DFT results

orthorhombic ruthenium diboride, +1% biaxial strain in the (010) plane / PBEsol / calculated band gap: 0.00 eV [experiment: unstrained RuB2 (orthorhombic layered, puckered boron honeycomb, Pmmn): band gap = 0 eV (metallic, no gap)]
Mg<sub>2</sub>STe (P3m1), +0.75% biaxial strain in the (0001) plane / r²SCAN / energy relative to the unstrained cell: 0.744 meV/atom / mean in-plane stress, positive in tension: 0.583 GPa
Mo<sub>2</sub>Nb<sub>3</sub>Rh (P4/mmm) / rev-vdW-DF2 / volume: 16.4 Å³ per atom
AgCuInS<sub>4</sub>Tl (I-4), on the lattice of AgCuTlInSe4 / LDA / calculated band gap: 0.00 eV
AgI<sub>4</sub>In (I-4) / MACE-MPA-0 (machine-learned potential) (remark: without LO-TO splitting) / top optical phonon: 163 cm⁻¹
Cu<sub>2</sub>MoNi (P4/mmm), on the lattice of MoRu2Ni / PBEsol / net moment: 0.67 μB per atom
HfO<sub>6</sub>SnTi (P312), at 1.5 GPa / r²SCAN / lattice constant a: 5.158 Å / lattice constant c: 4.441 Å / density: 7.160 g/cm³ / mean distance to the nearest neighbour: 1.990 Å / shortest distance from Sn to its first shell of neighbours: 2.089 Å / longest distance from Sn to its first shell of neighbours: 2.089 Å
BeZn3SeTe2S (Pmm2, #25) / r²SCAN / mean distance from S to its 4 nearest neighbours: 2.371 Å
Ba<sub>2</sub>FeGa (R3m) / MACE-MPA-0 (machine-learned potential) / elastic constant C44: 5.03 GPa / highest zone-centre vibration of the computed cell: 166.9 cm⁻¹ / Poisson's ratio (Hill average): 0.287 / longitudinal speed of sound in a polycrystal: 2.550 km/s / transverse speed of sound in a polycrystal: 1.393 km/s / elastic Debye temperature: 135.4 K
AgCoSSe (Cm) / B3PW91 (remark: doubtful: it includes the strain energy of another functional's geometry) / energy of mixing from AgCoS2 and AgCoSe2 in the R-3m structure: 5.067 meV/atom
ScAlBi2O6 (Cm) / r2SCAN+D3(BJ) / mean electronic relative permittivity: 5.182 / long-wavelength refractive index (mean over directions): 2.276
NbVN (P4/nmm) / r²SCAN / density: 7.507 g/cm³ / mean distance to the nearest neighbour: 2.101 Å / lattice constant a: 3.067 Å / lattice constant c: 7.424 Å / mean distance from the V site to its first shell of neighbours: 2.059 Å
AuKNa<sub>2</sub>S<sub>2</sub> (Pnnm) / HSE06 (remark: without LO-TO splitting) / top optical phonon: 372 cm⁻¹
rock-salt tin(II) telluride, +3% uniaxial strain along [110] / PET-MAD-S 1.6 (machine-learned potential) / energy relative to the unstrained cell: 3.333 meV/atom / uniaxial stress, positive in tension: 1.100 GPa
AlAs<sub>2</sub>In<sub>5</sub>N<sub>4</sub> (P3m1) / r²SCAN (remark: without LO-TO splitting) / top optical phonon: 698 cm⁻¹
BiBr<sub>6</sub>MgRb (P312) / PBEsol / volume: 37.0 Å³ per atom
Cd<sub>2</sub>MgTe<sub>4</sub>Zn (Cm), -3% biaxial strain in the (010) plane / PBEsol / energy relative to the unstrained cell: 12.49 meV/atom / mean in-plane stress, positive in tension: -2.044 GPa
NaLi3ZrSe4 (P-43m) / PET-OMat-S+D3(BJ) (machine-learned potential) / lowest optical phonon at the zone centre (negative if imaginary): 55.93 cm⁻¹
half-Heusler RhSbTi / PET-OMAD-S (machine-learned potential) / bulk modulus: 135 GPa
BiK<sub>2</sub>Se<sub>4</sub>Y (P2/m) / r²SCAN (remark: doubtful) / hole mass (harmonic mean over directions): 0.937 m_e
cubic antiperovskite Ca<sub>3</sub>GeO / rev-vdW-DF2 (remark: without LO-TO splitting) / top optical phonon: 350 cm⁻¹
HfPt<sub>2</sub>Se<sub>4</sub>Te<sub>2</sub> (P-3m1), on the lattice of TiPt2Se4Te2 / HSE06 / calculated band gap: 0.00 eV
CdSeTeZn (R3m) / Stillinger-Weber (force field) / volume: 28.1 Å³ per atom
Au<sub>2</sub>Ti (I4/mmm), +2.4% biaxial strain in the (100) plane / HSE06 / volume: 17.1 Å³ per atom [experiment: unstrained Au2Ti (I4/mmm): volume = 16.74 Å³/atom (diffraction)]
CdHg2ZnTe3S (Pm) / MACE-MPA-0 (machine-learned potential) / bulk modulus: 37 GPa
GeSr<sub>2</sub>Te<sub>5</sub> (Cm) / PET-OMat-S (machine-learned potential) / highest zone-centre vibration of the computed cell: 193.1 cm⁻¹
AgF<sub>2</sub>Rb (R-3m) / SevenNet-l3i5 (machine-learned potential) / lowest optical phonon at the zone centre (negative if imaginary): 69.41 cm⁻¹
RhPdO2 (R-3m), -1% uniaxial strain along [11-20] / PBEsol / volume: 11.8 Å³ per atom
Ga<sub>3</sub>NiRh<sub>2</sub> (P4/mmm) / PET-OMat-S (machine-learned potential) / shear modulus (Hill average): 40.62 GPa / Young's modulus (Hill average): 112.5 GPa / elastic constant C11: 197.5 GPa / elastic constant C12: 129.8 GPa / elastic constant C13: 155.2 GPa / elastic constant C33: 185.1 GPa
C<sub>3</sub>HfZr<sub>2</sub> (Immm) / MS-B86bl / density of states within about 0.2 eV of the Fermi level: 0.140 states/eV per atom
Al<sub>3</sub>PdSi<sub>2</sub>Y<sub>3</sub> (P-62m) / PET-OMat-S (machine-learned potential) / bulk modulus: 93 GPa
Se<sub>5</sub>Te<sub>3</sub>W<sub>4</sub> (P3m1) / rVV10 (remark: without LO-TO splitting) / top optical phonon: 280 cm⁻¹